DFT results

With MACE-MPA-0 (machine-learned potential), we obtain for hexagonal ScN (P6$_{3}$/mmc, hexagonal) (starting from the P$\bar{3}$m1 structure) a shear modulus (Hill average) of 85.20 GPa, a Young's modulus (Hill average) of 220.9 GPa, an energy relative to the rocksalt structure of 278.9 meV/atom, a Poisson's ratio (Hill average) of 0.296, a longitudinal speed of sound in a polycrystal of 8.288 km/s and a transverse speed of sound in a polycrystal of 4.457 km/s.
With PBEsol, we obtain for vacancy-ordered double perovskite Rb$_{2}$SnBr$_{6}$ (Fm$\bar{3}$m, cubic) a shear modulus (Hill average) of 6.59 GPa, a Young's modulus (Hill average) of 16.88 GPa, an elastic constant C11 of 18.81 GPa, an elastic constant C12 of 9.85 GPa and an elastic constant C44 of 8.53 GPa. In the lab, it shows a C11 of 19 GPa (Brillouin scattering / ultrasonics), a C12 of 10.4 GPa (Brillouin scattering / ultrasonics) and a C44 of 8.4 GPa (Brillouin scattering / ultrasonics).
With PET-OMat-S (machine-learned potential), we obtain for cubic CoSn (Pm$\bar{3}$m, cubic) a shear modulus (Hill average) of 17.12 GPa, a Young's modulus (Hill average) of 48.95 GPa, an elastic constant C11 of 138.9 GPa, an elastic constant C12 of 103.6 GPa, an elastic constant C44 of 16.77 GPa and a Poisson's ratio (Hill average) of 0.429.
Calculations on PdNi3 (C2/m) with MEAM (force field) yield a shear modulus (Hill average) of 74.27 GPa, a Young's modulus (Hill average) of 196.8 GPa, a Poisson's ratio (Hill average) of 0.325, a longitudinal speed of sound in a polycrystal of 5.424 km/s, a transverse speed of sound in a polycrystal of 2.763 km/s and an elastic Debye temperature of 402.0 K.
With PET-MAD-S 1.6+D3(BJ) (machine-learned potential), we obtain for cubic AgPO$_{3}$ (Fd$\bar{3}$m, cubic) a shear modulus (Hill average) of 100.7 GPa, a Young's modulus (Hill average) of 263.1 GPa, an elastic constant C11 of 329.5 GPa, an elastic constant C12 of 175.0 GPa, an elastic constant C44 of 120.2 GPa and a Poisson's ratio (Hill average) of 0.306.
Calculations on MgCdZn2O4 (P1) (P1 order with 73% unlike pairs) with SevenNet-l3i5 (machine-learned potential) yield a shear modulus (Hill average) of 33.57 GPa, a Young's modulus (Hill average) of 91.72 GPa, a highest zone-centre vibration of the computed cell of 559.8 cm⁻¹ and an energy relative to the Cm order of -10.66 meV/atom.
With r2SCAN, we obtain for hexagonal GeSi$_{2}$C$_{3}$ (P6$_{3}$mc, hexagonal) (at the lattice parameters of SnSi$_{2}$C$_{3}$) a shear modulus (Hill average) of 159.2 GPa, a Young's modulus (Hill average) of 338.7 GPa, an elastic constant C11 of 362.0 GPa, an elastic constant C12 of 32.90 GPa and an elastic constant C13 of -0.46 GPa.
Calculations on trigonal HgSiNAs (P3m1, trigonal) with PBE yield a shear modulus (Hill average) of 34.19 GPa, a Young's modulus (Hill average) of 89.02 GPa, an elastic constant C11 of 124.4 GPa, an elastic constant C12 of 46.69 GPa, an elastic constant C13 of 38.36 GPa and an elastic constant C33 of 185.6 GPa.
With PET-OMat-S (machine-learned potential), we obtain for orthorhombic NbW$_{6}$ (Fmmm, orthorhombic) a shear modulus (Hill average) of 121.2 GPa, a Young's modulus (Hill average) of 317.0 GPa, a Poisson's ratio (Hill average) of 0.308, a longitudinal speed of sound in a polycrystal of 5.027 km/s, a transverse speed of sound in a polycrystal of 2.649 km/s and an elastic Debye temperature of 346.9 K.
With PBE+D3(BJ), we obtain for tetragonal Bi$_{2}$OTe$_{2}$ (P4/nmm, tetragonal) a shear modulus (Hill average) of 17.18 GPa, a Young's modulus (Hill average) of 46.72 GPa, an elastic constant C11 of 98.25 GPa, an elastic constant C12 of 52.95 GPa and an elastic constant C13 of 37.63 GPa.
Calculations on cubic AgAl$_{3}$ (Pm$\bar{3}$m, cubic) (at the lattice parameters of CuAl$_{3}$) with PET-MAD-S 1.6 (machine-learned potential) yield a shear modulus (Hill average) of 57.79 GPa, a Young's modulus (Hill average) of 154.4 GPa, an elastic constant C11 of 238.7 GPa, an elastic constant C12 of 115.5 GPa, an elastic constant C44 of 55.39 GPa and a Poisson's ratio (Hill average) of 0.336.
Calculations on trigonal Sn$_{2}$SiGe$_{3}$ (P3m1, trigonal) with SevenNet-l3i5 (machine-learned potential) yield a shear modulus (Hill average) of 18.27 GPa, a Young's modulus (Hill average) of 49.25 GPa, an elastic constant C11 of 77.02 GPa, an elastic constant C12 of 39.83 GPa, an elastic constant C13 of 40.60 GPa and an elastic constant C33 of 92.08 GPa.
With PET-MAD-S 1.6 (machine-learned potential), we obtain for LiBe2Ge2 (P4/nmm) a shear modulus (Hill average) of 35.44 GPa, a Young's modulus (Hill average) of 91.19 GPa, an elastic constant C11 of 118.8 GPa, an elastic constant C12 of 52.97 GPa, an elastic constant C13 of 34.01 GPa and an elastic constant C33 of 163.7 GPa.
With PBEsol, we obtain for Ag2Ga2TeSe3 (Fmm2) a shear modulus (Hill average) of 17.49 GPa, a Young's modulus (Hill average) of 47.52 GPa, a Poisson's ratio (Hill average) of 0.358, a longitudinal speed of sound in a polycrystal of 3.684 km/s, a transverse speed of sound in a polycrystal of 1.731 km/s and an elastic Debye temperature of 196.8 K.
With r2SCAN, we obtain for trigonal Ba$_{3}$ZrTi$_{2}$O$_{9}$ (P$\bar{3}$m1, trigonal) a shear modulus (Hill average) of 110.9 GPa, a Young's modulus (Hill average) of 274.3 GPa, an elastic constant C11 of 324.5 GPa, an elastic constant C12 of 101.0 GPa and an elastic constant C13 of 96.84 GPa.
With PBEsol, we obtain for WO3 (Pm-3m) a shear modulus (Hill average) of 130.6 GPa, a Young's modulus (Hill average) of 333.0 GPa, an energy relative to the P6/mmm structure of -0.20 meV/atom, a Poisson's ratio (Hill average) of 0.275 and a longitudinal speed of sound in a polycrystal of 7.770 km/s.
Calculations on InN with LDA (remark: doubtful) yield a shear modulus (Hill average) of 54.97 GPa, a Young's modulus (Hill average) of 146.6 GPa, an elastic constant C11 of 227.0 GPa, an elastic constant C12 of 119.7 GPa, an elastic constant C13 of 97.64 GPa and an elastic constant C33 of 239.1 GPa. Measurements on InN (P63mc) find a C12 of 104 GPa (298 K). Measurements on InN (P63mc) find a C11 of 225 GPa (film, grazing-incidence inelastic x-ray scattering), a C13 of 108 GPa (film, grazing-incidence inelastic x-ray scattering) and a C33 of 265 GPa (film, grazing-incidence inelastic x-ray scattering).
With rigid-ion Morse (force field), we obtain for B3 ZnO a shear modulus (Hill average) of 37.98 GPa, a Young's modulus (Hill average) of 105.2 GPa, an elastic constant C11 of 171.9 GPa, an elastic constant C12 of 141.5 GPa and an elastic constant C44 of 68.87 GPa. Experimentally, ZnO (P63mc) has a Young's modulus of 123 GPa (298 K, isotropic average from single-crystal elastic constants). Experimentally, ZnO (hexagonal, P63mc) has a shear modulus of 45 GPa (293 K, polycrystal average from single-crystal data).
With PET-OMat-S (machine-learned potential), we obtain for tetragonal HfTi$_{4}$N$_{5}$ (I4/m, tetragonal) a shear modulus (Hill average) of 145.6 GPa, a Young's modulus (Hill average) of 368.9 GPa, an elastic constant C11 of 485.0 GPa, an elastic constant C12 of 155.1 GPa, an elastic constant C13 of 142.0 GPa and an elastic constant C33 of 526.6 GPa. In the lab, Ti0.8Hf0.2N (alloy, Fm-3m) shows a Young's modulus of 447 GPa (film, Berkovich nanoindentation).
With MACE-MPA-0 (machine-learned potential), we obtain for tetragonal CuO (P4$_{2}$/mmc, tetragonal) a shear modulus (Hill average) of 26.76 GPa, a Young's modulus (Hill average) of 75.20 GPa, an elastic constant C11 of 175.9 GPa, an elastic constant C12 of 72.95 GPa, an elastic constant C13 of 110.2 GPa and an elastic constant C33 of 321.6 GPa. Experiment gives CuO (C2/c) a shear modulus of 47 GPa (polycrystal, measured elastic data extrapolated to full density) and a Young's modulus of 125 GPa (polycrystal, measured elastic data extrapolated to full density).
Calculations on trigonal GaAl$_{3}$B$_{2}$N$_{6}$ (P3m1, trigonal) with PET-MAD-S 1.6 (machine-learned potential) yield a shear modulus (Hill average) of 99.01 GPa, a Young's modulus (Hill average) of 260.0 GPa, an elastic constant C11 of 338.9 GPa, an elastic constant C12 of 195.1 GPa, an elastic constant C13 of 117.7 GPa and an elastic constant C33 of 565.3 GPa.
Calculations on Na3As-type K3As (P63/mmc) with PET-OMAD-S (machine-learned potential) yield a shear modulus (Hill average) of 6.55 GPa, a Young's modulus (Hill average) of 16.89 GPa, an elastic constant C11 of 23.63 GPa, an elastic constant C12 of 11.95 GPa, an elastic constant C13 of 4.71 GPa and an elastic constant C33 of 30.29 GPa.
With MACE-MPA-0+D3(BJ) (machine-learned potential), we obtain for cubic CaSO$_{4}$ (F$\bar{4}$3m, cubic) a shear modulus (Hill average) of 4.42 GPa, a Young's modulus (Hill average) of 12.83 GPa, an elastic constant C11 of 47.77 GPa, an elastic constant C12 of 43.02 GPa and an elastic constant C44 of 6.68 GPa. In the lab, CaSO4 (Cmcm) shows a shear modulus of 29.3 GPa (295 K, Voigt-Reuss-Hill average of measured elastic constants). In the lab, CaSO4 (anhydrite, Cmcm) shows a Young's modulus of 79 GPa.
Calculations on AgAlAs2P2 (C2) with MACE-MPA-0 (machine-learned potential) yield a shear modulus (Hill average) of 15.93 GPa, a Young's modulus (Hill average) of 42.20 GPa, a Poisson's ratio (Hill average) of 0.324, a longitudinal speed of sound in a polycrystal of 3.713 km/s, a transverse speed of sound in a polycrystal of 1.894 km/s and an elastic Debye temperature of 226.9 K.
Calculations on Mg4SSeTe2 (R3m) with MACE-MPA-0 (machine-learned potential) yield a shear modulus (Hill average) of 15.70 GPa, a Young's modulus (Hill average) of 42.26 GPa, an elastic constant C11 of 69.96 GPa, an elastic constant C12 of 34.59 GPa, an elastic constant C13 of 30.33 GPa and an elastic constant C33 of 81.69 GPa.
Calculations on hexagonal NaCuAs (P6$_{3}$/mmc, hexagonal) with PET-MAD-S 1.6 (machine-learned potential) yield a shear modulus (Hill average) of 17.25 GPa, a Young's modulus (Hill average) of 45.97 GPa, an elastic constant C11 of 114.7 GPa, an elastic constant C12 of 84.84 GPa, an elastic constant C13 of 13.10 GPa and an elastic constant C33 of 44.51 GPa.
With PET-OMat-S (machine-learned potential), we obtain for Ga4Al4N7Sb (Cm) a shear modulus (Hill average) of 70.40 GPa, a Young's modulus (Hill average) of 174.3 GPa, a Poisson's ratio (Hill average) of 0.238, a longitudinal speed of sound in a polycrystal of 6.486 km/s, a transverse speed of sound in a polycrystal of 3.801 km/s and an elastic Debye temperature of 534.7 K.
Calculations on ZrSi5N8 (R-3m) with PET-OMat-S (machine-learned potential) yield a shear modulus (Hill average) of 184.7 GPa, a Young's modulus (Hill average) of 440.6 GPa, an elastic constant C11 of 541.2 GPa, an elastic constant C12 of 111.3 GPa, an elastic constant C13 of 103.7 GPa and an elastic constant C33 of 440.6 GPa.
Calculations on tetragonal Fe$_{3}$CoPtNi (P4mm, tetragonal) with EAM (force field) (remark: doubtful: it relaxed to a cell whose proportions differ from the given one's by over 8%) yield a shear modulus (Hill average) of 68.57 GPa, a Young's modulus (Hill average) of 184.0 GPa, an elastic constant C11 of 237.0 GPa, an elastic constant C12 of 183.1 GPa, an elastic constant C13 of 171.8 GPa and an elastic constant C33 of 222.3 GPa.
Calculations on orthorhombic W$_{2}$CoNi (Pmmm, orthorhombic) with PET-OMat-S (machine-learned potential) yield a shear modulus (Hill average) of 97.08 GPa, a Young's modulus (Hill average) of 258.2 GPa, a Poisson's ratio (Hill average) of 0.330, a longitudinal speed of sound in a polycrystal of 5.019 km/s, a transverse speed of sound in a polycrystal of 2.529 km/s and an elastic Debye temperature of 356.6 K.
With rev-vdW-DF2, we obtain for 2H-WSe$_{2}$ (P6$_{3}$/mmc, hexagonal) a shear modulus (Hill average) of 37.75 GPa, a Young's modulus (Hill average) of 90.71 GPa, an elastic constant C11 of 191.6 GPa, an elastic constant C12 of 38.10 GPa and an elastic constant C13 of 11.50 GPa. Measurements on WSe2 (P63/mmc) find a Young's modulus of 258.6 GPa (monolayer).
Calculations on monoclinic Pb$_{3}$HfTi$_{2}$O$_{9}$ (Cm, monoclinic) with SevenNet-l3i5+D3(BJ) (machine-learned potential) yield a shear modulus (Hill average) of 46.94 GPa, a Young's modulus (Hill average) of 122.4 GPa, a Poisson's ratio (Hill average) of 0.303, a longitudinal speed of sound in a polycrystal of 4.373 km/s, a transverse speed of sound in a polycrystal of 2.323 km/s and an elastic Debye temperature of 326.8 K.